First-principles data

La2Ru2GeSi (P4mm) / optB88-vdW / electronic density of states near the Fermi level (within about 0.2 eV) 0.780 states/eV per atom
Cs3As (cesium arsenide) (Fm-3m) / hybrid DFT (HSE06) / E_form -0.25 eV atom⁻¹
TiV2Ru (F-43m), at 3 GPa / HISS / calculated E_gap 0.00 eV
scheelite calcium tungstate, +2% uniaxial strain along [001], other dimensions held / DFT (PBEsol) / energy relative to the unstrained structure 1.962 meV/atom / axial stress under uniaxial loading (tensile positive) 2.393 GPa
Zr2CSi (Pmc21) / DFT (PBEsol) (remark: without LO-TO splitting) / highest phonon wavenumber at q = 0 (without LO–TO splitting) 454 1/cm
ZrMoP (P-62m) / DFT (r2SCAN) / phonon-limited basal-plane resistivity at 300 K 77.22 micro-ohm cm / phonon-limited electrical resistivity ρ_c at 300 K 33.24 micro-ohm cm / electron-phonon coupling strength λ 0.276 / electronic mean free path at T = 300 K 5.727 nm
zircon-type ScVO4 (I41/amd) / DFT (r2SCAN) / calculated E_gap 2.99 eV [experimental value: optical gap = 3.49 eV (77 K, lowest band of the luminescence excitation spectrum)]
HfTiSe4 (P21) / SevenNet-0+D3(BJ) (machine-learned potential) / E_form -1.13 eV atom⁻¹
LiCd2AlSe4 (I-42m) / hybrid DFT (HSE06) / volume 26.0 Å^3/atom
Ta3Pd (Pm-3n) / LAK / volume 18.0 Å^3/atom
CsMg2Cl5 (C2) / hybrid DFT (HSE06) (remark: doubtful) / hole conductivity effective mass (directional harmonic mean) 4.434 m₀
CsInCdBr6 (P312) / mBEEF / electron effective mass m* 0.71 m₀
Ba2SrO3 (Cmcm), at 4.5 GPa / DFT (r2SCAN) / largest O–ligand distance in the first coordination shell 2.754 Å / volume change -5.065 %
BaMg2O3 (Immm) / HSE06+BSE / binding energy E_b of the lowest-energy direct exciton 0.504 eV / BSE refractive index at 589 nm 2.016
Si4CGe3 (Amm2), at 12 GPa / DFT-LDA / electronic density of states near the Fermi level (within about 0.2 eV) 0.077 states/eV per atom
SrV2O6 (strontium metavanadate) (C2/m) / DSH / calculated E_gap 5.22 eV
ZnTe (I4/m) / DFT (PBEsol) / maximum zone-centre phonon frequency ω_max of the modelled cell 212.5 1/cm
tetragonal scheelite bismuth vanadate / MS1 / volume 12.9 Å^3/atom [experimental value: BiVO4 (Pbcn): volume = 13.51 Å³/atom (diffraction)]
Sr2Zn2In2Al3Ga (C2) / N12 / electronic density of states near the Fermi level (within about 0.2 eV) 0.249 states/eV per atom
PdFeOTe (P4/nmm), at 4.5 GPa / N12-SX / calculated E_gap 0.00 eV
CuGeF6 (P-1) / DFT-LDA (remark: doubtful: it includes the strain energy of another functional's geometry) / E_form -2.24 eV atom⁻¹
YZr2Au (P4mm), on the lattice of YZr2Ni / DFT (PBEsol) / ρ_0λ within the basal plane 11.26 10⁻¹⁶ Ω m² / ρλ product along [001] 15.02 10⁻¹⁶ Ω m²
CsZnTlF4 (I4mm) / PET-MAD-S 1.6 (machine-learned potential) / E_form -2.56 eV atom⁻¹
pyrite-type SiN2, +2.4% biaxial strain in the (001) plane, other dimensions held / GFN1-xTB (tight binding) / energy relative to the unstrained structure 19.69 meV/atom / avg. in-plane stress (+ = tension) 16.05 GPa